DFT results

GFN1-xTB (tight binding) run on Si2CGe in P-6m2, at 3 GPa finished: mean atomic volume = 22.1 Å^3/atom
PET-OMat-S (machine-learned potential) run on Ta3Nb2C5 in R-3m, [11-20] axis strained uniaxially by -1% finished: mean atomic volume = 11.3 Å^3/atom
SevenNet-0 (machine-learned potential) run on Cd3Hg3S4Se2 in Cm finished: mean atomic volume = 27.9 Å^3/atom
PBE+D3 run on ilmenite NaBiO3 in R-3 finished: mean atomic volume = 15.1 Å^3/atom [experimental value: volume 14.30 Å³/atom (diffraction)]
DFT (PBEsol) run on CuSn4 in I4/mmm finished: mean atomic volume = 23.4 Å^3/atom
PET-OMAD-S (machine-learned potential) run on GeBi2SeTe3 in Imm2 finished: mean atomic volume = 31.6 Å^3/atom
DFT (PBE) run on Ga2AlSbAs2 in Imm2 finished: mean atomic volume = 25.8 Å^3/atom
optB86b-vdW run on rock-salt titanium monocarbide finished: mean atomic volume = 10.1 Å^3/atom [experimental value: volume 10.13 Å³/atom (diffraction)]
GFN1-xTB (tight binding) run on Si5Ge3 in P-43m, [110] axis strained uniaxially by -1.5% finished: mean atomic volume = 22.7 Å^3/atom
r2SCAN meta-GGA run on Ti4FeS8 in C2/m, under an applied pressure of 10 GPa finished: mean atomic volume = 15.4 Å^3/atom [experimental value: Ti4FeS8 (C2/m) at ambient pressure: volume 17.82 Å³/atom (diffraction)]
PET-OMAD-S (machine-learned potential) run on BC8 elemental tin finished: mean atomic volume = 31.3 Å^3/atom [experimental value: Sn (I41/amd): volume 27.06 Å³/atom (298 K, diffraction)]
r2SCAN meta-GGA run on W4AlN5 in I4/m, under an applied pressure of 3 GPa finished: mean atomic volume = 9.8 Å^3/atom
PBE+D3(BJ) run on platinum(IV) sulfide (PtS2) in P63mc finished: mean atomic volume = 18.5 Å^3/atom [experimental value: PtS2 (P-3m1): volume 18.26 Å³/atom (diffraction)]
DFT (PBEsol) run on BaMnSb2 in I4/mmm, -1.5% uniaxial strain along [001] finished: mean atomic volume = 28.6 Å^3/atom [experimental value: unstrained BaMnSb2 (I4/mmm): volume 31.22 Å³/atom (diffraction)]
WC run on zinc-blende boron monophosphide in F-43m finished: mean atomic volume = 11.7 Å^3/atom [experimental value: volume 11.68 Å³/atom (diffraction)]
rev-vdW-DF2 run on Ge3Si5C5Sn3 in P3m1, [1-100] axis strained uniaxially by +1% finished: mean atomic volume = 16.5 Å^3/atom
optB88-vdW run on C54 titanium disilicide in Fddd, [100] axis strained uniaxially by +0.75% finished: mean atomic volume = 14.5 Å^3/atom [experimental value: unstrained TiSi2 (Fddd): volume 14.14 Å³/atom (diffraction)]
DFT (PBE) run on Ru2CTe in Pmn21, ε_biax = -1.6% in the (001) plane finished: mean atomic volume = 15.5 Å^3/atom
DFT-LDA run on Cd2Zn2S3Se in P3m1 finished: mean atomic volume = 22.1 Å^3/atom
MACE-MPA-0 (machine-learned potential) run on Fe3Co2Pd in P-3m1 finished: mean atomic volume = 12.5 Å^3/atom
DFT (PBEsol) run on ZrMoN2 in P-3m1 finished: mean atomic volume = 10.8 Å^3/atom
DFT (PBE) run on Pd3NiSi8 in Pmmm finished: mean atomic volume = 15.6 Å^3/atom
DFT (PBEsol) run on stannite-type copper zinc tin sulfide finished: mean atomic volume = 19.4 Å^3/atom [experimental value: Cu2ZnSnS4 (I-4): volume 20.02 Å³/atom (293 K, diffraction)]
r2SCAN meta-GGA run on cubic perovskite sodium niobium oxide finished: mean atomic volume = 12.3 Å^3/atom [experimental value: volume 12.24 Å³/atom (diffraction)]